Calculated properties

crystal & symmetry & system & expt. & theory & remark & result \\
\hline
HfTaC$_{2}$ & R$\bar{3}$m, no. 166 & - & - & r²SCAN & - & volume 11.7 Å³ per atom \\
ThSb2 & P4/nmm & (100) surface, 10.9 Å film & - & r²SCAN & - & work function 4.17 eV \\
Hf$_{2}$Zr$_{2}$WC$_{5}$ & R$\bar{3}$m, no. 166 & N atom occupying a C lattice site (N$_{C}$) (next to 6 Zr), dopant: N, 20% & - & GGA-PBEsol & - & density of states within about 0.4 eV of the Fermi level 0.265 states/eV per atom \\
Ga$_{3}$Al$_{9}$O$_{16}$N$_{2}$ & P1, no. 1 & middle pair & - & LDA & - & net spin moment of the cell 2 μB; largest spin moment on one atom 0.899 μB \\
PtMoO$_{4}$ & Cmmm, no. 65 & - & - & GGA-PBEsol & - & density of states within about 0.4 eV of the Fermi level 0.385 states/eV per atom \\
HgGaAlO$_{4}$ & R3m, no. 160 & - & - & GGA-PBEsol & - & volume 11.4 Å³ per atom \\
(0001) TaNb$_{2}$Ru$_{9}$ surface & P$\bar{3}$m1, no. 164 & 6.7 Å slab & - & PW91 & - & work function 4.45 eV \\
Ti2NbCN2 & P3m1 & neutral Ti vacancy (next to 6 N), 24-atom cell & - & LAK & - & density of states within about 0.4 eV of the Fermi level 0.323 states/eV per atom \\
Ga$_{2}$AlP$_{3}$ & I$\bar{4}$m2, no. 119 & - & - & GGA-PBEsol & - & volume 20.2 Å³ per atom \\
NbS2 & P-3m1 & sheet, 3 layers & - & PBE+D3(BJ) & - & work function 5.37 eV \\
HfZrTi2O8 & I-4 & neutral Ti vacancy (site 2 of 2), 24-atom cell & - & GGA-PBE & - & net spin moment of the cell 4 μB; largest spin moment on one atom 0.631 μB \\
(11$\bar{2}$0) Hg$_{2}$AsI surface & R3m, no. 160 & 8.9 Å slab & - & LDA & - & mean distance to the nearest neighbour 2.583 Å; distance between the film's outermost nuclei 7.422 Å; shortest distance between two atoms 2.476 Å \\
ordered TiGe$_{0.5}$Si$_{1.5}$ & C2, no. 5 & - & - & GGA-PBEsol & - & density of states within about 0.2 eV of the Fermi level 0.362 states/eV per atom \\
rhombohedral aluminium carbide & - & neutral C vacancy (V$_{C}$) (6-fold site), -1.5% biaxial strain in the (0001) plane, 28-atom supercell & - & BLYP & - & largest spin moment on one atom 0.003 μB \\
Al$_{3}$P$_{2}$As & P3m1, no. 156 & - & - & GGA-PBEsol & - & lowest optical phonon at the zone centre (negative if imaginary) 74.25 cm⁻¹; mean electronic relative permittivity 8.708 \\
CoPtNi & P2/m, no. 10 & - & - & vdW-DF-cx & doubtful: it includes the strain energy of another functional's geometry & energy of formation -0.04 eV per atom \\
(100) tetragonal hafnium dioxide surface & - & 21.6 Å slab & - & GGA-PBE & - & surface energy 0.90 J/m² \\
(101) dinickel boride surface & I4/mcm, no. 140 & 4.9 Å slab & - & GGA-PBE & - & mean distance to the nearest neighbour 2.049 Å; distance between the film's outermost nuclei 3.534 Å; shortest distance between two atoms 2.047 Å \\
AsP & P2$_{1}$, no. 4 & - & - & LDA & - & volume 19.2 Å³ per atom \\
BeZnSi$_{2}$C$_{2}$S$_{2}$ & - & isolated sheet & - & PBE+D3(BJ) & doubtful & work function 4.04 eV \\
(110) PtCuO$_{2}$ surface & Pmna, no. 53 & 8.2 Å slab & - & GGA-PBEsol & - & mean distance to the nearest neighbour 1.926 Å; distance between the film's outermost nuclei 6.504 Å; shortest distance between two atoms 1.846 Å \\
(001) chromium monosilicide surface & P2$_{1}$3, no. 198 & 4.5 Å slab & bulk CrSi (P213): band gap = 0 eV (metallic, no gap) & GGA-PBE & doubtful & theoretical band gap 0.00 eV \\
Hf2SnSiO8 & I-4m2 & - & - & WC & doubtful: it includes the strain energy of another functional's geometry & energy of mixing from HfSiO4 and HfSnO4 in the I41/amd structure 35.44 meV/atom \\
(001) Mo$_{4}$GaS$_{8}$ surface & F$\bar{4}$3m, no. 216 & 4.8 Å slab & - & GGA-PBEsol & - & work function 4.80 eV \\
alpha-quartz silicon dioxide & P3$_{2}$21, no. 154 & - & SiO2 (P42/mnm): optical gap = 8.75 eV (single crystal, 290 K, optical absorption threshold) & PW91 & - & theoretical smallest direct gap 6.143 eV \\
MgPbO$_{2}$ & P4mm, no. 99 & isolated sheet, 1L & - & rev-vdW-DF2 & doubtful & ionization potential 4.87 eV \\
AuHO$_{2}$ & Pmn2$_{1}$, no. 31 & isolated sheet, 5-layer slab & - & HSE06@PBE & doubtful & ionization potential 7.50 eV \\
(100) CdHfAs$_{2}$O$_{8}$ surface & I$\bar{4}$m2, no. 119 & 10.3 Å slab & - & GGA-PBEsol & - & surface energy 0.51 J/m² \\
Li$_{6}$MgCl$_{8}$ Suzuki phase & - & neutral Cl vacancy (V$_{Cl}$) (5-fold site), 30-atom simulation cell & - & GGA-PBEsol & - & theoretical widest gap near the Fermi level 3.523 eV; theoretical gap between filled and empty levels 0.465 eV \\
(100) MgZn$_{2}$O$_{3}$ surface & C2, no. 5 & 4.8 Å slab & - & GGA-PBEsol & - & ionization potential 5.49 eV \\
Ba$_{4}$Nb$_{2}$O$_{9}$ & P6$_{3}$/m, no. 176 & Pb atom occupying a Ba lattice site (Pb$_{Ba}$) (site 3 of 3), substituted fraction x = 1/8 & - & GGA-PBEsol & - & substitution energy 3.70 eV \\
alpha-cristobalite-like carbon dioxide & - & - & CO2 (Pa-3): volume = 14.82 Å³/atom (150 K, diffraction) & GGA-PBE & - & volume 7.8 Å³ per atom \\